Simulation summary

We ran PBEsol on Au3Co3Mn2 (Pmmm) (keeping the Mn2Pd3Au3 lattice) and found that its magnetic moment is 1.6 Bohr magnetons per atom. When CsPbBr3 (Cmcm) (+2% uniaxial strain along [100]) is calculated with LDA, the theoretical E_g (direct) is 2.639 eV. We ran EV93 on La6GeTe3S2 (C2/m) and found that its DOS within ~0.4 eV of E_F is 0.506 states/eV per atom. When IrNa2F6 (P-31m) (at p = 10 GPa) is calculated with HSE06, the magnetic moment is 0.1 Bohr magnetons per atom. When La2OsIrSi4 (Amm2) is calculated with SevenNet-0 (machine-learned potential), the mean atomic volume is 19 Å³ per atom. We ran B1WC on Ge2SSeTe2 (P2) and found that its theoretical band gap is 1.1 eV. We ran MACE-MPA-0 (machine-learned potential) on Au2Ni8Fe (C2/m) and found that its VRH shear modulus G is 67.41 GPa, its isotropic Young's modulus in the Voigt–Reuss–Hill (VRH) scheme is 179.7 GPa, its Hill-averaged Poisson ratio is 0.333, its v_L (polycrystal) is 4.893 km/s, its transverse sound velocity v_t of the polycrystalline aggregate is 2.449 km/s and its Debye temperature from elastic constants is 353.9 K. We ran PBEsol on NaCu2LaP2 (P-3m1) and found that its mean atomic volume is 19 Å³ per atom. We ran r2SCAN+rVV10 on In3Fe (P4_2/mnm) (keeping the RuIn3 lattice) and found that its DOS within ~0.4 eV of E_F is 0.441 states/eV per atom, its degree of spin polarisation around E_F is -0.79 % and its maximum site-projected spin moment is 2.447 Bohr magnetons. We ran r²SCAN on SiGe2C (P3m1) (remark: doubtful: it includes the strain energy of another functional's geometry) and found that its formation enthalpy is 1.0 eV per atom. When AlNaS2 (P-3m1) is calculated with r²SCAN, the theoretical E_g (direct) is 3.758 eV. When Hf2SnSrO6 (R3) is calculated with v2-sregTM, the theoretical E_g (direct) is 3.122 eV. When WZnO4 (P2/c) (under uniaxial strain of -1% in the [001] direction) is calculated with HSE06, the mean atomic volume is 11 Å³ per atom. Experiment gives unstrained WZnO4 (P2/c) a volume of 11.03 Å³/atom (diffraction). We ran vdW-DF2 on PdCoLaSb2 (P4/nmm) and found that its DOS within ~0.2 eV of E_F is 0.494 states/eV per atom. We ran LDA on Sn2Cu2Ca (I4/mmm) and found that its DOS within ~0.2 eV of E_F is 0.339 states/eV per atom. When chalcopyrite InCuS2 (I-42d) is calculated with PBEsol, the optical absorption threshold at 10 per micron is 1.618 eV, the reflectance R at λ = 589 nm is 29.57 %, the index of refraction n for 589 nm light is 2.955, the optical constant k at λ = 589 nm is 1.068, the index of refraction n for 193 nm light is 2.117 and the optical constant k at λ = 193 nm is 1.833. In experiments on InCuS2 (I-42d), the refractive index is 2.6 (chalcopyrite).